Computed values

Crystal, Symmetry, System, Method, Result, observed
Sr2TiMoO6, P4/mmm, -, CHGNet 0.3.0 (machine-learned potential), VRH shear modulus G 50.23 GPa; Young's modulus E in the Hill approximation 135.0 GPa; c11 228.5 GPa; c12 113.8 GPa; c13 99.63 GPa; c33 213.7 GPa, -
Ti2Sn3O10, "Cmmm, No. 65", -, rigid-ion Morse (force field), VRH shear modulus G 122.9 GPa; Young's modulus E in the Hill approximation 310.6 GPa; energy relative to the Cmm2 ordering -1.937 meV/atom; Poisson's ratio (Hill) 0.264; polycrystalline P-wave velocity 8.010 km s⁻¹; transverse elastic wave velocity in the polycrystal 4.537 km s⁻¹, -
ordered Ta0.5Nb0.5N, "P-6m2, No. 187", -, PET-OMAD-S (machine-learned potential), VRH shear modulus G 193.5 GPa; Young's modulus E in the Hill approximation 479.6 GPa; c11 539.1 GPa; c12 177.5 GPa; c13 159.9 GPa; c33 695.8 GPa, -
PdNiIn2Sn4, "P-3m1, No. 164", -, SevenNet-l3i5 (machine-learned potential), VRH shear modulus G 11.81 GPa; Young's modulus E in the Hill approximation 33.06 GPa; c11 64.32 GPa; c12 46.04 GPa; c13 47.08 GPa; c33 91.14 GPa, -
Zr3Al, "Pm-3n, No. 223", with the lattice vectors of Nb3Al, DFT-r2SCAN, VRH shear modulus G 74.57 GPa; Young's modulus E in the Hill approximation 198.6 GPa; c11 333.0 GPa; c12 128.2 GPa; c44 60.18 GPa; Poisson's ratio (Hill) 0.332, "unstrained Zr3Al (L1_2, Pm-3m): Young's modulus = 135 GPa"
Ga6P2AsSb3, Pm, -, DFT-PBEsol, VRH shear modulus G 35.66 GPa; Young's modulus E in the Hill approximation 89.78 GPa; Poisson's ratio (Hill) 0.259; Vickers hardness (empirical model) 5.385 GPa; polycrystalline P-wave velocity 4.599 km s⁻¹; transverse elastic wave velocity in the polycrystal 2.624 km s⁻¹, -
InGaAsBi, "Pmm2, No. 25", -, PET-OMAD-S (machine-learned potential), VRH shear modulus G 18.29 GPa; Young's modulus E in the Hill approximation 48.38 GPa; Poisson's ratio (Hill) 0.322; polycrystalline P-wave velocity 3.269 km s⁻¹; transverse elastic wave velocity in the polycrystal 1.674 km s⁻¹; Debye temperature ΘD from the average sound velocity 180.1 K, -
beryllium selenide, "P6_3/mmc, No. 194", -, DFT-PBEsol, VRH shear modulus G 30.92 GPa; Young's modulus E in the Hill approximation 83.71 GPa; E − EZB 433.7 meV/atom; Poisson's ratio (Hill) 0.353, -
zinc-blende GaN, F-43m, -, DFT-r2SCAN, VRH shear modulus G 113.6 GPa; Young's modulus E in the Hill approximation 286.3 GPa; c11 286.1 GPa; c12 155.6 GPa; c44 164.6 GPa, "C11 = 285 GPa (4.7 K, picosecond acoustics); GaN (F-43m): Young's modulus = 293 GPa (film, Berkovich nanoindentation), C12 = 149 GPa (film, 515 nm, 295 K, surface Brillouin scattering), C44 = 157.7 GPa (film, 515 nm, 295 K, surface Brillouin scattering); GaN (hexagonal, P63mc): shear modulus = 121 GPa (Voigt average of measured single-crystal stiffnesses)"
ordered GaP0.5As0.5, "P3m1, No. 156", -, DFT-PBE, VRH shear modulus G 44.83 GPa; Young's modulus E in the Hill approximation 110.3 GPa; c11 134.3 GPa; c12 42.14 GPa; c13 26.75 GPa, -
ordered Si0.5Ge0.5, "P-6m2, No. 187", -, DFT-PBE, VRH shear modulus G 54.84 GPa; Young's modulus E in the Hill approximation 132.0 GPa; c11 157.2 GPa; c12 39.35 GPa; c13 24.12 GPa, -
ZnAl2P2I2, C2, -, MACE-MPA-0 (machine-learned potential), VRH shear modulus G 12.57 GPa; Young's modulus E in the Hill approximation 31.30 GPa, -
zinc-blende indium(III) phosphide, -, -, GFN1-xTB (tight binding), VRH shear modulus G 26.07 GPa; Young's modulus E in the Hill approximation 69.34 GPa; ΔE relative to R-3m -64.00 meV/atom, "shear modulus = 34 GPa, Young's modulus = 93.8 GPa (zincblende, isotropic polycrystal average)"
diamond-cubic germanium, "Fd-3m, No. 227", at 3 GPa, GFN1-xTB (tight binding), VRH shear modulus G 32.82 GPa; Young's modulus E in the Hill approximation 87.16 GPa; c11 118.0 GPa; c12 67.64 GPa; c44 39.20 GPa; Poisson's ratio (Hill) 0.328, "Ge (Fd-3m) at ambient pressure: shear modulus = 54.8 GPa, Young's modulus = 133 GPa (polycrystal, 298 K), C12 = 48.3 GPa (single crystal, 300 K), C44 = 68 GPa (single crystal, 298 K, adiabatic); Ge (diamond cubic, Fd-3m) at ambient pressure: Poisson's ratio = 0.278 (125 to 375 K); Ge (diamond, Fd-3m) at ambient pressure: C11 = 129 GPa"
RuCo3PdSi10, Imm2, -, MACE-MPA-0 (machine-learned potential), VRH shear modulus G 27.86 GPa; Young's modulus E in the Hill approximation 79.17 GPa; Poisson's ratio (Hill) 0.421; polycrystalline P-wave velocity 6.221 km s⁻¹; transverse elastic wave velocity in the polycrystal 2.300 km s⁻¹; Debye temperature ΘD from the average sound velocity 322.7 K, -
Pd3PtGe2Si2, "Pm, No. 6", -, MACE-MPA-0 (machine-learned potential), VRH shear modulus G 50.02 GPa; Young's modulus E in the Hill approximation 133.2 GPa, -